Computed values

Formula  Symmetry  Functional  Result  measured
TlBS₃  P2₁/c, #14  r²SCAN  electronic permittivity 5.85; ionic permittivity 13.8; refractive index 2.42; birefringence 0.170; reflectance below the gap 0.172; electronic polarisability 16.3 Å³ per formula unit  -
silver hafnium fluoride Ag₂HfF₆  P6̄2m, #189  r²SCAN  electronic permittivity 2.99; ionic permittivity 6.41; refractive index 1.73; birefringence 0.011; reflectance below the gap 0.072; electronic polarisability 10.6 Å³ per formula unit  -
gallium aluminum oxide GaAlO₃  Pna2₁, #33  r²SCAN  electronic permittivity 3.43; ionic permittivity 9.66; refractive index 1.85; birefringence 0.009; reflectance below the gap 0.089; electronic polarisability 5.14 Å³ per formula unit  -
CuAlSeS  Cc  HSE06  electronic permittivity 5.92; refractive index 2.43; birefringence 0.031; reflectance below the gap 0.174; electronic polarisability 11.8 Å³ per formula unit  -
Sr₃FeSbO₇  I4mm, #107  HSE06  electronic permittivity 3.91; refractive index 1.98; birefringence 0.049; reflectance below the gap 0.108; electronic polarisability 19.3 Å³ per formula unit  -
strontium chromium tin oxide SrCr₂SnO₆  R3, #146  HSE06  electronic permittivity 4.54; refractive index 2.13; birefringence 0.052; reflectance below the gap 0.130; electronic polarisability 14.8 Å³ per formula unit  -
α-copper(I) tetrachloroaluminate  -  r²SCAN  electronic permittivity 2.91; ionic permittivity 1.60; refractive index 1.71; birefringence 0.039; reflectance below the gap 0.068; electronic polarisability 13.7 Å³ per formula unit  -
SnS  Cmcm  HSE06  electronic permittivity 7.11; refractive index 2.67; birefringence 0.888; reflectance below the gap 0.206; electronic polarisability 9.60 Å³ per formula unit  SnS (Pnma): electronic permittivity 19 (single crystal, along b, 300 K, oscillator fit to polarised far-infrared reflectivity); SnS (orthorhombic): refractive index 3.6 (single crystal, infrared, extrapolated to zero wavelength, excluding lattice and free-carrier parts, infrared reflection)